{"formula": "zinc-blende GaN", "experiment": "GaN (P63mc): volume 11.52 Å³/atom (diffraction)", "xc": "PET-OMat-S (machine-learned potential)", "volume per atom [A^3/atom]": 11.8}
{"formula": "BiSb3Se6", "case": "free-standing 2D crystal", "xc": "HSE06", "remark": "doubtful", "EA [eV]": 3.83}